First-principles data

UCuP2 [I4/mmm] / DFT (PBEsol) / magnetic moment: 0.40 μ_B/atom [experiment: saturation moment per atom = 0.245 μB (single crystal, magnetisation)]
AlGa3AsSb3 [P3m1], +2% biaxial strain in the (0001) plane, other dimensions held / DFT (PBEsol) / calculated bandgap: 0.00 eV
MnGeS3 [Cmcm] / HSE06 hybrid DFT / maximum local spin moment: 4.038 Bohr magnetons
ZnPbSe2 [Pmmn] / DFT-LDA / bulk modulus: 45 GPa
InSb3S2Te4 [Pm], +1% biaxial strain in the (001) plane / TASK / calculated bandgap: 0.72 eV
triiron boride [I-42m], -1.2% (100) biaxial strain / PBEsol+DMFT / maximum PM-phase persistent d-shell moment: 0.946 Bohr magnetons / max. d-shell μ_inst: 1.978 Bohr magnetons / quasiparticle mass enhancement: 2.114
Ti6RuRh [I4/mmm], on the lattice of Zr6RuRh / r2SCAN meta-GGA / D(E) averaged from about 0.2 eV below to about 0.2 eV above EF: 1.469 states/eV per atom / G_Hill: 29.02 GPa / Hill-averaged Young's modulus: 71.50 GPa / elastic stiffness constant C11: 93.23 GPa / elastic stiffness constant C12: 36.05 GPa / elastic stiffness constant C13: 20.07 GPa
holmium monoselenide [I4/mmm], uniaxial strain ∥ [100]: +3%, transverse dimensions constant / DFT (PBEsol) (remark: doubtful: the result may have an error that comes from the set-up or the analysis) / shortest Ho–X distance (X in the first shell): 2.865 Å
SnZnPb3S5 [R3m] / HSE06 hybrid DFT / mass per unit volume: 6.503 g/cm³ / mean nearest-neighbour distance: 2.717 Å / a-axis lattice constant: 4.032 Å / lattice constant c: 52.57 Å / average distance from the Zn site to its 6 nearest neighbors: 2.733 Å
SbAlCl6 [C2/m] / rev-vdW-DF2 (remark: doubtful) / direction-averaged hole mass mh (harmonic mean): 1.973 m_0
SeOCl2 [P21/m] / rev-vdW-DF2 / median optical transition energy: 4.849 eV
Ir2SrB2 [Fddd] / r2SCAN meta-GGA / atomic volume: 15.4 A^3/atom [experiment: volume = 15.19 Å³/atom (diffraction)]